Computed values

HSE06 hybrid DFT gives Ca₃Al₃N₅ in P1̄, No. 2 a theoretical electronic band gap of 3.9 eV.

In the lab, LiSi2N3 (Cmc21) shows an optical gap of 6.4 eV (the energy of exciton creation, at an unstated temperature, by diffuse reflectance). HSE06 hybrid DFT predicts that LiSi₂N₃ in Cmc2₁, No. 36 has a theoretical electronic band gap of 6.5 eV.

r2SCAN, with independent particles predicts that Mo₅As₄ in I4/m, No. 87 (gap: HSE06) has a thickness for OD 3 at 193 nm of 40 nm, a film n at 193 nm of 1.87 and an extinction coefficient k of the film at 193 nm of 2.66.

Experiment gives Cu3PSe4 (Pmn21) an optical gap of 1.4 eV (at room temperature, by diffuse reflectance, on a powder). HSE06 hybrid DFT predicts that Cu3PSe4 in I-42m has a theoretical min. direct gap of 1.01 eV.